We ran MACE-MPA-0 (machine-learned potential) on RbLiZnO2 (P3m1) and found that its volume is 14 Å³/atom.

We ran PBEsol on Zr3Au (P4/mmm) and found that its volume is 21 Å³/atom. In the lab, Zr3Au (Pm-3n) shows a volume of 20.64 Å³/atom (diffraction).

We ran HSE06 on Ba2CrSbO6 (Fm-3m) and found that its volume is 13 Å³/atom.

When Mg4InSn (P4/mmm) is calculated with vdW-DF2, the volume is 28 Å³/atom.

When intermetallic MnNi7 (Fm-3m) (-1.5% biaxial strain in the (001) plane) is calculated with HSE06, the volume is 11 Å³/atom.

When β-molybdenum disilicide (-2.4% biaxial strain in the (10-10) plane) is calculated with r²SCAN, the volume is 13 Å³/atom. In experiments on unstrained MoSi2 (I4/mmm), the volume is 13.42 Å³/atom (diffraction).

When Al2 Ga2 P3 Sb1 (R3m) is calculated with r²SCAN, the volume is 22 Å³/atom.

When Al3 As2 Sb1 (P63mc) is calculated with r²SCAN, the volume is 25 Å³/atom.

We ran SOGGA on Hg1 Pb1 S1 Te1 (Pmm2) and found that its volume is 34 Å³/atom.

When intermetallic YLaRu2Sn2 (P4mm) is calculated with PBEsol, the volume is 23 Å³/atom.

We ran TPSS on rock-salt TiC (Fm-3m) (+1.5% uniaxial strain along [110]) and found that its volume is 10 Å³/atom. Measurements on unstrained TiC (Fm-3m) find a volume of 10.13 Å³/atom (diffraction).

We ran PET-OMat-S (machine-learned potential) on ordered Sn0.125Si0.875 (Cm) (-1.6% biaxial strain in the (001) plane) and found that its volume is 22 Å³/atom.

When intermetallic Mg2LaAg2 (I4/mmm) is calculated with PET-OMat-S (machine-learned potential), the volume is 24 Å³/atom.

When Hg4 S3 Se3 Zn2 (P1) is calculated with Stillinger-Weber (force field), the volume is 25 Å³/atom.

When Nb2 O1 Se3 (P3m1) is calculated with r2SCAN+D3(BJ), the volume is 19 Å³/atom.

When Ge1 Hf1 O3 (R3m) is calculated with PET-OMAD-S+D3(BJ) (machine-learned potential), the volume is 14 Å³/atom.

We ran LDA on the magnesium scandium boride MgScB4 (Pmmm) (1 + 1 superlattice) and found that its volume is 9 Å³/atom.

When ordered In0.25Al0.75Sb (Pmm2) is calculated with HISS, the volume is 30 Å³/atom.

When intermetallic TaW3 (Immm) is calculated with mBEEF, the volume is 16 Å³/atom.

When vanadium(V) oxide (P-1) (at 3 GPa) is calculated with SevenNet-0 (machine-learned potential), the volume is 13 Å³/atom. In experiments on V2O5 (Pmmn) at ambient pressure, the volume is 12.91 Å³/atom (diffraction).

When SnSe2O6 (P21/c) (+2.4% biaxial strain in the (100) plane) is calculated with r²SCAN, the volume is 15 Å³/atom.

When the tantalum zirconium carbide Ta4Zr2C3 (P3m1) is calculated with PET-OMAD-S (machine-learned potential), the volume is 15 Å³/atom.

We ran LDA on ZrPtS3Te (P3m1) (+0.5% biaxial strain in the (0001) plane) and found that its volume is 21 Å³/atom.

We ran optPBE-vdW on Cl1 Te1 (C2/m) and found that its volume is 31 Å³/atom.

We ran LDA on Ga1 In3 P3 Sb1 (Pmm2) and found that its volume is 25 Å³/atom.

When Ge1 K4 Se2 Sn1 Te2 (Pm) is calculated with PBEsol, the volume is 37 Å³/atom.

When Al3 Ni1 Pd1 Pt1 Zr3 (P-6) is calculated with r²SCAN, the volume is 17 Å³/atom.

When the vanadium palladium carbide V2Pd2C (R-3m) is calculated with PET-OMat-S (machine-learned potential), the volume is 13 Å³/atom.

When the calcium indium sulfide Ca2In2S5 (P-3m1) (-0.8% biaxial strain in the (0001) plane) is calculated with HSE06+D3, the volume is 25 Å³/atom.

We ran PET-OMAD-S (machine-learned potential) on Cs2AgAlCl6 (Fm-3m) and found that its volume is 26 Å³/atom.

We ran PET-OMat-S+D3(BJ) (machine-learned potential) on the hafnium titanium sulfide HfTi2S6 (R-3) and found that its volume is 19 Å³/atom.

When intermetallic Nb5Ni (Cmmm) (at 15 GPa) is calculated with PET-MAD-S 1.6 (machine-learned potential), the volume is 15 Å³/atom. Measurements on Nb5Ni (Fd-3m) at ambient pressure find a volume of 16.44 Å³/atom (diffraction).